Computed values

| compound | symmetry | system | theory | calculated band gap [eV] | experiment |
|---|---|---|---|---|---|
| LaScO3 | P-6m2 | - | r²SCAN | 2.0 | LaScO3 (Pnma): band gap = 6.0 eV (onset of optical conductivity) |
| GaAl3N4 | P-4m2 | - | PBEsol | 3.1 | Al0.75Ga0.25N (alloy, wurtzite, P63mc): band gap = 5.25 eV (film, 300 K, deep-UV photoluminescence) |
| hexagonal La2O3 | - | +1% strain along the [11-20] axis, no transverse cell relaxation | HSE06@PBE | 5.7 | unstrained La2O3 (P-3m1): band gap = 5.5 eV |
| Al2Ge | I4/mcm | - | PBE | 0.0 | - |
| CaZn2P2 | P-3m1 | - | PBEsol | 0.7 | - |
| rock-salt SnTe | Fm-3m | at 1.5 GPa | r2SCAN+SOC | 0.2 | SnTe (NaCl type, Fm-3m) at ambient pressure: band gap = 0.18 eV (at L) |
| LaIrSi3 | I4mm | under biaxial strain of -2% in the (001) plane | PBEsol | 0.0 | unstrained LaIrSi3 (I4mm): band gap = 0 eV (a metal, no gap) |
| rock-salt SrS | Fm-3m | - | LDA (VWN) | 2.2 | band gap = 4.1 eV |